Compound	Space group	System	measured	Method	Remark	Result
trigonal Pt3 Ti2 W1	P3m1	external pressure of 12 GPa	-	DFT (r2SCAN)	-	spin polarisation of the electronic states near the Fermi level 14.15 %; largest on-site spin moment 0.634 μB
triclinic C₄₀H₂₄S₂	P-1	external pressure of 3 GPa	C40H24S2 (P-1): optical gap 1.81 eV (film, UV-vis absorption onset)	DFT-LDA	-	computed minimum direct band gap 0.524 eV
Fe2TlTe3	Cmcm	-	-	DFT (PBEsol)	-	density ρ 7.693 g cm⁻³; nearest-neighbor distance averaged over all atoms 2.630 Å; lattice constant a 9.803 Å; b lattice parameter 12.24 Å; unit cell dimension c 5.029 Å; d_avg (Te site to first-shell neighbours) 2.504 Å
pseudocubic CdIn₂Se₄	-	using the MgIn₂Se₄ cell parameters	unstrained CdIn2Se4 (α, P-42m): smallest direct gap 1.65 eV (thermoreflectance)	hybrid DFT (HSE06)	-	computed minimum direct band gap 1.850 eV
triclinic C₈H₆O₄S₂W	P-1	external pressure of 2 GPa	-	r2SCAN0	-	computed bandgap 3.19 eV
orthorhombic ordered Sn₀.₅Si₂.₅C	Pmm2	-	-	PET-OMAD-S (machine-learned potential)	-	GH 51.22 GPa; E_VRH 132.9 GPa; νH 0.297; longitudinal wave velocity of the polycrystalline aggregate 6.623 km s⁻¹; transverse acoustic velocity vT in polycrystalline form 3.557 km s⁻¹; elastic Debye temperature θD 484.7 K
As3Cl14Br	I4/m	-	-	DFT (PBEsol)	-	V/N 27.3 Å³/atom
rhombohedral Al3 Nb2 Pt1	R-3m	-	-	MACE-MPA-0 (machine-learned potential)	-	GH 86.07 GPa; E_VRH 217.3 GPa; elastic stiffness constant C11 269.1 GPa; elastic stiffness constant C12 101.5 GPa; elastic stiffness constant C13 88.76 GPa; elastic stiffness constant C33 277.0 GPa
chalcopyrite ZnSnSb₂	-	+1.6% uniaxial strain parallel to [110]	-	DFT (PBEsol)	-	V/N 31.2 Å³/atom
trigonal C1 Ga1 Mo1 V1	P-3m1	-	-	DFT (r2SCAN)	-	D(E) averaged from about 0.2 eV below to about 0.2 eV above EF 0.473 states/eV per atom
tetragonal Ca2 Mo2 N1 O5	P4/mmm	-	-	DFT (PBEsol)	-	elastic stiffness constant C33 408.6 GPa; elastic stiffness constant C44 61.17 GPa; νH 0.317; longitudinal wave velocity of the polycrystalline aggregate 7.973 km s⁻¹; transverse acoustic velocity vT in polycrystalline form 4.130 km s⁻¹; elastic Debye temperature θD 602.5 K
tetragonal In1 P4 Sc1 Y2	I-4m2	-	-	PET-MAD-S 1.6 (machine-learned potential)	-	elastic stiffness constant C44 32.66 GPa; νH 0.274; longitudinal wave velocity of the polycrystalline aggregate 5.761 km s⁻¹; transverse acoustic velocity vT in polycrystalline form 3.216 km s⁻¹; elastic Debye temperature θD 382.5 K
tetragonal Al2 Ge1 Se1	I-42d	under biaxial strain of -1.6% in the (001) plane	-	DFT (r2SCAN)	-	hole effective mass mh* harmonically averaged over directions 0.475 mₑ; total energy per atom referenced to zero strain 4.076 meV atom⁻¹; average of the two in-plane principal stresses (tension taken as positive) -1.717 GPa
PtAu3Pd3Al	C2/c	-	-	PET-OMat-S (machine-learned potential)	-	lowest optical phonon frequency at Γ (imaginary shown as negative) 28.54 cm^-1
tetragonal C2 N2 Zn1	I-42d	external pressure of 12 GPa	-	sX-LDA	-	computed minimum direct band gap 6.138 eV
Pb4S2SeTe	I-42m	-	-	DFT (PBEsol)	doubtful: the gap is so narrow that the bands may be crossed or inverted	computed bandgap 0.12 eV